Simulation summary

trigonal ordered Ga₀.₅Al₀.₅As₀.₅Sb₀.₅ (P3m1, trigonal), at 2 GPa by hybrid DFT (HSE06) -> calculated minimum direct band gap 0.992 eV
Zn4S3Te (I-42m) by DFT-PBEsol -> hole effective mass (harmonic mean over directions) 0.305 m₀, VRH shear modulus G 31.19 GPa, VRH-averaged elastic modulus E 81.39 GPa, stiffness matrix element C11 95.68 GPa, stiffness matrix element C12 56.24 GPa, stiffness matrix element C13 56.70 GPa
trigonal ordered Ba₀.₅Sr₀.₅AlGaO₄ (P3̄, trigonal) by DFT-PBEsol -> one-third of the trace of the high-frequency dielectric tensor 3.321, long-wavelength refractive index n∞ averaged over polarisation directions 1.822, birefringence n∥ − n⊥ relative to the optic axis -0.051
trigonal MgZn₂SeTe₂ (P3m1, trigonal) by HSE03 -> calculated band gap 1.51 eV
orthorhombic TiNbRu₂ (Cmcm, orthorhombic) by HISS -> calculated band gap 0.00 eV
marcasite FeTe2 (Pnnm), at 1.5 GPa by DFT (LDA) -> average volume per atom 19.5 A^3/atom; vs measured: FeTe2 (Pnnm) at ambient pressure: volume = 21.44 Å³/atom (diffraction)
trigonal AcScTeO₆ (P312, trigonal) by hybrid DFT (HSE06) -> average volume per atom 14.7 A^3/atom
rhombohedral ordered Ga₀.₈Al₀.₂As₀.₂Sb₀.₈ (R3m, rhombohedral) by DFT-PBEsol (remark: without LO-TO splitting) -> ω_max(Γ) 323 cm-1
CdB2O4 (Cccm), +1.6% uniaxial strain along [100], other dimensions held by PET-OMat-S (machine-learned potential) -> elastic strain energy 3.379 meV atom⁻¹, uniaxial stress σ (positive in tension) 6.829 GPa
tetragonal Ru₂IrSi₃ (P4/mmm, tetragonal) by TM -> enthalpy of formation -0.66 eV/atom
orthorhombic CaBi₂S₄ (Cmcm, orthorhombic) by PET-OMat-S (machine-learned potential) -> enthalpy of formation -0.82 eV/atom
orthorhombic LaPd₂Au₂Ag (Imm2, orthorhombic) by PET-MAD-S 1.6 (machine-learned potential) -> average volume per atom 19.6 A^3/atom
rhombohedral MgGeN₂ (R3̄m, rhombohedral) by DFT-PBEsol -> calculated minimum direct band gap 2.816 eV; vs measured: MgGeN2 (Pna21): band gap = 4.28 eV (film, optical transmittance)
spinel CdIn₂O₄ (Fd3̄m, cubic), -1.2% biaxial strain parallel to (111) by r²SCAN+rVV10 -> calculated band gap 1.57 eV
Nb2Mn3Ge (R-3m) by PBEsol+SOC -> magnetic moment per atom 0.52 μ_B/atom
tetragonal PdCuBiO (P4/nmm, tetragonal) by MACE-MPA-0 (machine-learned potential) -> average volume per atom 19.7 A^3/atom
orthorhombic ordered Mg₀.₅Cd₀.₅S₀.₂₅Se₀.₅Te₀.₂₅ (Amm2, orthorhombic) by DFT-PBEsol -> calculated minimum direct band gap 0.986 eV
cubic AlNbO₄ (F4̄3m, cubic) by DFT-PBEsol -> electron band mass 2.30 m₀
trigonal PdAuPtSn₂ (P3m1, trigonal) by DFT (r2SCAN) -> softest optical mode frequency at q = 0 (negative if unstable) 41.05 cm-1
cubic Sc₃InO (Pm3̄m, cubic) by hybrid DFT (HSE06) (remark: doubtful: it includes the strain energy of another functional's geometry) -> enthalpy of formation -1.52 eV/atom
rhombohedral Zr₃TeSe₂ (R32, rhombohedral) by r²SCAN+rVV10 -> ΔE_mix vs. P6̄m2 ZrTe and P6̄m2 ZrSe 48.89 meV atom⁻¹
orthorhombic Mn₂FeCoNi₈ (Fmmm, orthorhombic) by DFT-PBEsol (remark: not the ground state) -> B0 190 GPa
V2SiO5 (I41/amd), -4.5% uniaxial strain along [001], other dimensions held by DFT-PBEsol -> DOS within ~0.4 eV of EF 0.580 states/eV per atom, spin polarisation in the vicinity of the Fermi level 78.14 %, maximum site-projected spin moment 1.366 μB, uniaxial stress σ (positive in tension) -11.52 GPa
tetragonal Sc₂NiGa (P4/mmm, tetragonal) by hybrid DFT (HSE06) -> Debye temperature derived from elastic moduli 383.3 K
orthorhombic HfNb₂Mo₃ (Cmmm, orthorhombic), keeping the TaNb₂Mo₃ lattice by DFT (r2SCAN) -> calculated band gap 0.00 eV
VGe2I6 (C2/m) by hybrid DFT (HSE06) -> magnetic moment per atom 0.33 μ_B/atom
tetragonal YScSb₂O₈ (I4̄m2, tetragonal) by HSE06+BSE -> binding energy of the lowest zero-momentum exciton 0.711 eV, RI at 589 nm (incl. excitons) 2.058
CaRhAl (P-62m) by HISS -> average volume per atom 18.9 A^3/atom
tetragonal HfPd₂Cu (P4/mmm, tetragonal) by DFT-PBEsol -> B0 182 GPa
HfPtS2Se2 (C2/m) by r²SCAN+rVV10 -> hole effective mass (harmonic mean over directions) 0.316 m₀
LuZr3In2 (P-3m1), on the lattice of HfZr3In2 by hybrid DFT (HSE06) -> DOS within ~0.2 eV of EF 0.646 states/eV per atom
hexagonal ZrCuGe (P6₃/mmc, hexagonal) by HISS -> calculated band gap 0.00 eV